Compound	Symmetry	experiment	Theory	Volume [Å³ per atom]
MnCs$_{4}$Ge$_{3}$Br$_{12}$	Im$\bar{3}$m, #229	-	r²SCAN+U+rVV10	33
KCuPuS3	Cmcm	-	r²SCAN	24
C$_{9}$H$_{15}$F$_{3}$O$_{3}$	P6$_{3}$, #173	-	r²SCAN+rVV10	8
ZnMg$_{6}$Sr$_{2}$	C2/m, #12	-	r²SCAN	28
Sn$_{3}$ZnSc$_{5}$	P6$_{3}$/mcm, #193	-	r²SCAN	22
Co$_{4}$Ba$_{2}$Si$_{5}$	Cmcm, #63	-	r²SCAN	17
IrAmRa$_{2}$O$_{6}$	Fm$\bar{3}$m, #225	-	r²SCAN	15
Zr2AlB2	Cmmm	-	r²SCAN	14
FeCsCl$_{4}$	Pnma, #62	volume 32.85 Å³/atom (diffraction)	r²SCAN+U+rVV10	32
GaPH4Cl4	I41/a	-	r²SCAN+rVV10	20
Tl$_{3}$NaRb$_{2}$Cl$_{6}$	C2/m, #12	-	r²SCAN+rVV10	31
Ni$_{2}$YLa	Amm2, #38	-	r²SCAN	21
V$_{3}$O$_{4}$F$_{2}$	P$\bar{1}$, #2	-	r²SCAN+U	11
La$_{2}$OSBr$_{2}$	Pmc2$_{1}$, #26	-	r²SCAN+rVV10	26
BiSc2O2	I4/mmm	-	r²SCAN	17
Pt$_{2}$Pd$_{6}$W	C2/m, #12	-	r²SCAN	15